Simulation summary

[DFT-r2SCAN] NdRu2AsP [I4mm]: net spin moment = 0.66 Bohr magnetons per atom
[DD-RSH-CAM] BiCrCl6 [C2]: net spin moment = 0.38 Bohr magnetons per atom
[rVV10] C36H22Br3N10 [P-1]: net spin moment = 0.00 Bohr magnetons per atom
[r²SCAN+D3(BJ)] cubic CuZrF6: net spin moment = 0.12 Bohr magnetons per atom
[DFT-r2SCAN] Y6Co4AgAu [I4/mmm]: net spin moment = 0.25 Bohr magnetons per atom
[DFT-PBEsol] CaCrF6 [R-3]: net spin moment = 0.25 Bohr magnetons per atom
[optB86b-vdW] MnCu4S5 [I-4]: net spin moment = 0.19 Bohr magnetons per atom
[DFT-r2SCAN] Y3Ni2MnAl3 [P-62m], -0.75% (0001) biaxial strain: net spin moment = 0.39 Bohr magnetons per atom
[DFT-PBEsol] IrNi5 [P-62m], ε_biax = +1.5% in the (0001) plane, all other strains zero: net spin moment = 0.68 Bohr magnetons per atom
[HSE12] Mn13Fe3 [Amm2], +2.4% (100) biaxial strain: net spin moment = 3.50 Bohr magnetons per atom
[AM05] MnGaGe [P4/nmm], spins ferromagnetic (remark: doubtful: the result may owe much to the strain of another method's geometry): net spin moment = 0.76 Bohr magnetons per atom; vs experiment: MnGaGe (P4/nmm): saturation moment per atom 0.5533 μB (4.2 K, saturation magnetization)
[DFT-r2SCAN] Ni9AlSn2 [I4/mmm], I4/mmm site ordering, fraction of unlike pairs = 56%: net spin moment = 0.11 Bohr magnetons per atom
[PBEsol+SOC] Fe5Sn [P-3m1]: net spin moment = 1.86 Bohr magnetons per atom
[DFT-r2SCAN] CoCu2O3 [Cmmm] (remark: not the ground state): net spin moment = 0.43 Bohr magnetons per atom
[BLYP] Y2Ir2Co [Immm], at 10 gigapascals: net spin moment = 0.19 Bohr magnetons per atom
[HSE03] Fe2Mn [C2/m], -1.5% [010] uniaxial strain: net spin moment = 0.00 Bohr magnetons per atom
[DFT-HSE06] Na2AuCoO4 [Pm], +2% biaxial strain in the (100) plane, other dimensions held: net spin moment = 0.00 Bohr magnetons per atom
[rVV10+SOC] Sc2MnIr3 [P-3m1]: net spin moment = 0.71 Bohr magnetons per atom
[DFT-HSE06] Gd2CuO4 [I4/mmm], -0.8% [100] uniaxial strain: net spin moment = 1.99 Bohr magnetons per atom
[BEEF-vdW] Mg2Al2MnS6 [C2/m]: net spin moment = 0.45 Bohr magnetons per atom
[DFT (LDA)] HfVSe4 [P21/m], spins ferromagnetic: net spin moment = 0.17 Bohr magnetons per atom
[BEEF-vdW] ScPd2Ni [P4/mmm], spins alternating (110) planes: net spin moment = 0.00 Bohr magnetons per atom
[DFT-r2SCAN] Pt4NiCu5 [P4/mmm], +2% biaxial strain in the (001) plane, other dimensions held: net spin moment = 0.08 Bohr magnetons per atom
[DFT-r2SCAN] CsRuO3 [P21/c] (remark: not the ground state; doubtful): net spin moment = 0.20 Bohr magnetons per atom